Computed values

According to DFT-PBE, a V_S^0 center (site 2 of 4) in ordered Hf0.75Zr0.25S2 (P-3m1) (36-atom supercell, elemental reference states) (remark: doubtful: it includes the strain energy of another functional's geometry) has a formation enthalpy of 3.11 eV.
According to PBE+D3(BJ), MoWSTeSe2 (Pm) has a volume of 20.5 Å^3/atom.
According to DFT-PBEsol, a (1 1 0)-oriented ordered Cs0.25K0.75 surface (P4/mmm) (thickness t = 11.3 Å) has a nearest-neighbor distance averaged over all atoms of 4.527 Å, a vertical distance between the film's topmost and bottommost nuclei of 8.387 Å and a minimum distance between any two atoms of 4.409 Å.
In the lab, Ta2O5 (phase not stated) shows an electron affinity of 3.3 eV. At the DFT-PBE level, a (0 1 0)-oriented Ta2O5 surface (Cmmm) (thickness t = 13.1 Å) shows an electron affinity χ of 4.61 eV.
At the DFT (LDA) level, a (1 1 0)-oriented ordered In0.25Al0.75 surface (Pmmm) (thickness t = 7.2 Å) shows a vacuum work function of 4.23 eV.
According to DFT-PBEsol, a (0 1 0)-oriented MoZr3C4 surface (C2/m) (thickness t = 8.1 Å) has a D(E) averaged from about 0.2 eV below to about 0.2 eV above E_F of 0.338 states/eV per atom.
At the PBE+D3(BJ) level, Pt3S2Se4 (C2/m) shows an average interlayer distance d of 4.812 Å.
According to PET-OMat-S (machine-learned potential), a Se_Te center in TiWS2Te2 (P-6m2) (on 1 of 8 sublattice sites) (remark: doubtful: it includes the strain energy of another functional's geometry) has an energy of substitution of -0.93 eV.
According to DFT-PBE, a (10-10)-oriented RuRe surface (P-3m1) (thickness t = 9.5 Å) has a surface formation energy of 2.90 J/m^2.
At the DFT-PBEsol level, the (110) surface of Ca3CdO4 (P4/mmm) (9.5 Å film) shows a nearest-neighbor distance averaged over all atoms of 2.324 Å, a vertical distance between the film's topmost and bottommost nuclei of 7.099 Å and a minimum distance between any two atoms of 2.316 Å.
According to hybrid DFT (HSE06), ordered Mg0.5Zn0.5O (P4/mmm) (remark: doubtful: it includes the strain energy of another functional's geometry) has a ΔH_mix relative to MgO (Fm-3m) and ZnO (Fm-3m) of -3.060 meV/atom.
According to DFT-PBE, a 2D sheet of PbGeCTe (P3m1) (layer number N = 1) (remark: doubtful) has a vacuum work function of 3.97 eV.
At the DFT-PBEsol level, Al2In2PAs3 (R3m) shows an a of 4.117 Å and a unit cell dimension c of 40.48 Å.
In experiments on undoped SbSI (paraelectric orthorhombic Pnma), the band gap is 1.89 eV (single crystal, 300 K, optical absorption spectroscopy). At the PBE+D3(BJ) level, a Cl_S center in SbSI (Pnma) (on 1 of 8 sublattice sites) (remark: doubtful: the moment doesn't fit the electron count, so bands are partly filled on this k-mesh) shows a theoretical largest gap near E_F of 1.215 eV and a theoretical occupied-unoccupied gap of 0.000 eV.
According to PBE+D3(BJ), a (11-20)-oriented ordered Ga0.2Al0.8P surface (R3m) (thickness t = 3.9 Å) has an ionization energy of 6.07 eV.
In the lab, CaCo2P2 (I4/mmm) shows an ordered moment of 0.32 μB (collapsed tetragonal, powder, for Co, neutron diffraction). According to DFT-PBE, CaCo2P2 (I4/mmm) has a D(E) averaged from about 0.2 eV below to about 0.2 eV above E_F of 0.535 states/eV per atom, a spin polarization around the Fermi energy of 27.40 % and a max. atomic spin moment m_s of 0.581 μB.